DFT results

compound, symmetry, system, functional, remark, result, experiment
Al₂ScInN₄, "P-42m, #111", -, PET-OMat-S (machine-learned potential), -, GH 74.09 GPa; aggregate Young's modulus Y (VRH) 191.7 GPa; elastic modulus C11 214.0 GPa; elastic modulus C12 119.3 GPa; elastic modulus C13 123.0 GPa; elastic modulus C33 234.6 GPa, -
InGaPAs, P-4m2, +1.5% biaxial strain in the (001) plane, PET-MAD-S 1.6 (machine-learned potential), -, E(ε) − E(0) 3.182 meV/atom; half-trace of the in-plane stress tensor (compression negative) 1.388 GPa, -
Nb₄HfN₅, "I4/mmm, #139", "ε = +1.5% along [001], all other strain components zero", PBE, -, average DOS within approximately ±0.2 eV of the Fermi level 0.367 states/eV per atom; E(ε) − E(0) 3.609 meV/atom; uniaxial stress (tension positive) 7.297 GPa, -
Al₃InP₂Sb₂, "Pm, #6", -, r2SCAN+D3(BJ), doubtful: it includes the strain energy of another functional's geometry, enthalpy of formation -0.33 eV per atom, -
Ca₂Mg₄AsBi₃, "Cm, #8", -, MACE-MPA-0 (machine-learned potential), -, lowest zone-centre optic mode frequency (negative when imaginary) 41.22 1/cm, -
hcp Pd, "P6₃/mmc, #194", -, PBEsol, -, unit cell dimension a 2.719 Å; c-axis lattice parameter 4.559 Å; mass density 12.10 g cm⁻³; average distance from each atom to its closest neighbor 2.719 Å; shortest Pd–neighbor distance in the first coordination shell 2.719 Å; longest Pd bond length in the first coordination shell 2.768 Å, "Pd (cubic, Fm-3m): density = 12.02 g/cm³ (293 K)"
AsTe₂I, "Pmma, #51", -, PET-MAD-S 1.6 (machine-learned potential), -, lowest zone-centre optic mode frequency (negative when imaginary) -27.67 1/cm, -
BaHfO2, R3m, -, PBEsol, -, enthalpy of formation -2.36 eV per atom, -
Ca₃AsPO₈, "R3m, #160", +2% [11-20] uniaxial strain, PET-OMAD-S (machine-learned potential), -, atomic volume 12.1 Å³ per atom, -
NaLaTi2O6, I-42m, at 2 GPa, PBEsol, -, unit cell dimension a 5.384 Å; c-axis lattice parameter 7.775 Å; mass density 5.212 g cm⁻³; average distance from each atom to its closest neighbor 2.047 Å; shortest O–neighbor distance in the first coordination shell 1.940 Å; longest O bond length in the first coordination shell 1.944 Å, -
Cu, -, -, PW91, -, elastic modulus C44 74.73 GPa, C44 = 75.8 GPa (fcc)
MoNb₅N₆, "P-6m2, #187", (0001) in-plane biaxial strain of +1.6%, PBEsol, -, atomic volume 10.8 Å³ per atom, -
tetragonal ZrOS, "P4/nmm, #129", -, MACE-MPA-0 (machine-learned potential), -, atomic volume 13.9 Å³ per atom, ZrOS (P213): volume = 15.40 Å³/atom (diffraction)
Pd₂Pt₂GeSi₃, "Pm, #6", applied [100]–[010] shear of +3%, MACE-MPA-0 (machine-learned potential), -, E(ε) − E(0) 2.637 meV/atom; shearing stress (τ) 1.827 GPa, -
Ag₃As, "Pmm2, #25", -, r²SCAN, -, atomic volume 17.9 Å³ per atom, -
SnTiBa₂O₆, "P4/mmm, #123", -, PBE, -, electron effective mass 0.29 m0, -
Ru9Rh, P-6m2, "-3% biaxial strain in the (0001) plane, other dimensions held", LAK, -, average DOS within approximately ±0.2 eV of the Fermi level 0.749 states/eV per atom, -
WGeSi, "Cm, #8", -1.2% [100] uniaxial strain, PBEsol, -, atomic volume 14.1 Å³ per atom, -
CuO, "P6₃mc, #186", -, rev-vdW-DF2, -, average DOS within approximately ±0.2 eV of the Fermi level 1.159 states/eV per atom; average band velocity magnitude at EF 2.224 10⁵ m/s; energy relative to the I4/mmm phase 32.66 meV/atom, -
BAl3Sb4, Pmm2, at 1.5 GPa, PBEsol, -, longest Sb bond length in the first coordination shell 3.012 Å; (V − V0)/V0 -4.300 %, -
ZnPbSe₂, "R-3m, #166", -, PBE, -, enthalpy of formation -0.45 eV per atom, -
SnSTe, "P2₁/m, #11", (010) in-plane biaxial strain of +1%, PBE+D3(BJ), -, atomic volume 26.8 Å³ per atom, -
Bi₂AlIn, "R3m, #160", -, PBEsol, doubtful, average DOS within approximately ±0.2 eV of the Fermi level 0.051 states/eV per atom, -
YBa2NbO6, P4/mmm, -, PBE, -, enthalpy of formation -2.98 eV per atom, -
Hf₃TaN₄, "R-3m, #166", P = 1.5 GPa, PET-OMat-S (machine-learned potential), -, atomic volume 11.3 Å³ per atom, -
Pd₃PtGe₂Si₂, "Pm, #6", P = 6 GPa, LAK, -, average DOS within approximately ±0.2 eV of the Fermi level 0.222 states/eV per atom, -
NiPdPtCo, "Pm, #6", -, PBE, -, average DOS within approximately ±0.2 eV of the Fermi level 1.220 states/eV per atom; near-EF spin polarization -64.63 %; highest spin magnetic moment among all atomic sites 1.947 μB, -
SnMnCl₆, "R3, #146", "under biaxial strain of +3% in the (0001) plane, other dimensions fixed", BLYP, -, highest spin magnetic moment among all atomic sites 4.340 μB, -
ScLaO₃, "R-3c, #167", -, HSE06, -, calculated direct band gap 5.806 eV, ScLaO3 (Pnma): band gap = 6.0 eV (onset of optical conductivity)
LaPdFeGe2, F222, -0.8% biaxial strain in the (001) plane, PET-OMat-S (machine-learned potential), -, atomic volume 18.9 Å³ per atom, -
LiMg6InO8, P4/mmm, -, PBE, -, enthalpy of formation -2.43 eV per atom, -
6H-SiC, P63mc, "+4.5% biaxial strain in the (0001) plane, other dimensions held", revPBE, -, calculated Eg 1.80 eV, "unstrained SiC (6-layer polytype, P63mc): band gap = 3.02 eV (an indirect gap, less the exciton's binding energy, at 4.2 K, by photoluminescence)"